{"formula": "ZrNCl", "case": "sheet, +1.2% biaxial strain in its plane", "xc": "WC", "lowest optical phonon at the zone centre (negative if imaginary) [cm⁻¹]": 68.09}
{"formula": "ordered In0.375Ga0.625Se", "case": "two-dimensional (2D) nanosheet, -1% in-plane biaxial strain", "xc": "HSE06@PBE", "calculated smallest direct gap [eV]": 2.921}
{"formula": "disodium carbonate", "sg": "C2/m, no. 12", "case": "+3% (001) biaxial strain, out-of-plane dimension fixed", "xc": "DFT (PBEsol)", "mean electron mass [electron masses]": 0.61}
{"formula": "ordered Hg0.5Zn0.5S", "sg": "P6_3mc, no. 186", "case": "+0.8% strain applied along the [11-20] axis", "xc": "HSE06@PBE", "calculated smallest direct gap [eV]": 1.351}
{"formula": "intermetallic Ti3Nb", "sg": "Imm2, no. 44", "case": "-1% biaxial strain parallel to (100)", "xc": "DFT (PBE)", "longest distance from Ti to its first shell of neighbours [Å]": 3.018, "strain normal to the (100) plane [%]": 0.705}
{"formula": "cadmium diiodide", "case": "two-dimensional (2D) nanosheet, -1.5% in-plane biaxial strain", "xc": "SevenNet-0 (machine-learned potential)", "energy relative to the unstrained cell [meV/atom]": 2.311, "mean in-plane stress, positive in tension [N/m]": -0.471}
{"formula": "vanadium tungsten sulfide (VWS4)", "sg": "P-6m2, no. 187", "xc": "MS2", "calculated band gap [eV]": 0.0}
{"formula": "titanium tantalum oxide (TiTaO4)", "sg": "P-4m2, no. 115", "xc": "HSE06 hybrid DFT", "net moment [μB per atom]": 0.2}
{"formula": "carbon", "sg": "Fd-3m, no. 227", "xc": "r²SCAN+D3(BJ)-ATM", "volume [Å³ per atom]": 6, "expt.": "volume 5.67 Å³/atom (283 K, diffraction)"}
{"formula": "copper scandium gallium oxide (Cu2ScGaO4)", "sg": "P-3m1, no. 164", "xc": "DFT-LDA", "energy of formation [eV per atom]": -2.1}
{"formula": "intermetallic Mo2Ru3", "sg": "P-3m1, no. 164", "xc": "DFT (PBEsol)", "volume [Å³ per atom]": 14}
{"formula": "Ge2SiN4", "sg": "Cc, no. 9", "case": "shear strain of +3.6% between the [100] and [010] directions", "xc": "DFT (PBEsol)", "remark": "doubtful", "hole mass (harmonic mean over directions) [m_e]": 1.323}
{"formula": "zirconium iron germanide (Zr2Fe3Ge)", "sg": "P6_3/mmc, no. 194", "case": "ferromagnetic (0001) sheets with alternating magnetization", "xc": "r2SCAN meta-GGA", "density of states within about 0.4 eV of the Fermi level [states/eV per atom]": 0.674, "largest spin moment on one atom [μB]": 2.340}
{"formula": "ZrSiC2", "sg": "P6_3mc, no. 186", "case": "-2.4% biaxial strain parallel to (0001)", "xc": "DFT (PBEsol)", "lattice constant a [Å]": 3.207, "lattice constant c [Å]": 11.36, "density [g/cm³]": 4.705, "mean distance to the nearest neighbour [Å]": 1.958, "shortest distance from Si to its first shell of neighbours [Å]": 1.904, "longest distance from Si to its first shell of neighbours [Å]": 1.935}
{"formula": "MoSTe", "case": "two-dimensional (2D) nanosheet, uniaxial ε = +2% along the shortest lattice translation", "xc": "LDA (VWN)", "mean electron mass [electron masses]": 0.63}
{"formula": "Ga3AlO6", "sg": "R3", "xc": "DFT (PBEsol)", "calculated smallest direct gap [eV]": 3.481, "expt.": "Al0.5Ga1.5O3 (alloy, monoclinic beta, C2/m): band gap 5.15 eV (film, XPS energy loss onset)"}
{"formula": "Pb3HfTi2O9", "sg": "Pmm2", "xc": "DFT (PBEsol)", "remark": "doubtful", "mean electron mass [electron masses]": 1.12}
{"formula": "cubic perovskite BiAlO3", "case": "pressure: 6 GPa", "xc": "HSE06@PBE", "calculated smallest direct gap [eV]": 3.059}
{"formula": "B2NAs", "sg": "P-6m2, no. 187", "xc": "DFT-LDA", "remark": "doubtful: the cell is unstable against strain in DFT", "bulk modulus [GPa]": 94}
{"formula": "RuPtNi2Si4", "sg": "Pm", "case": "+1.5% uniaxial strain along [100]", "xc": "DFT (PBE)", "volume [Å³ per atom]": 13}
{"formula": "cesium sodium gallium fluoride (Cs2NaGaF6)", "sg": "Fm-3m, no. 225", "xc": "DFT (PBE)", "shear modulus (Hill average) [GPa]": 15.91, "Young's modulus (Hill average) [GPa]": 41.41, "elastic constant C11 [GPa]": 47.60, "elastic constant C12 [GPa]": 28.36, "elastic constant C44 [GPa]": 22.28}
{"formula": "BaCuB2O5", "sg": "C2, no. 5", "case": "+3% biaxial strain parallel to (001)", "xc": "DFT (PBE)", "remark": "doubtful", "calculated band gap [eV]": 0.7}
{"formula": "cubic lead(II) zirconate", "sg": "Pm-3m, no. 221", "case": "relaxed from Pm-3m", "xc": "DFT (PBE)", "density [g/cm³]": 7.840, "mean distance to the nearest neighbour [Å]": 2.267, "lattice constant a [Å]": 4.186, "shortest distance from Pb to another atom [Å]": 2.960, "expt.": "density 7.9826 g/cm³ (cubic perovskite, 520 K, X-ray density from lattice constant), a = 4.16 Å (cubic perovskite, paraelectric, 523 K)"}
{"formula": "kappa-Co3AlC", "sg": "Pm-3m", "xc": "DFT (PBEsol)", "volume [Å³ per atom]": 10}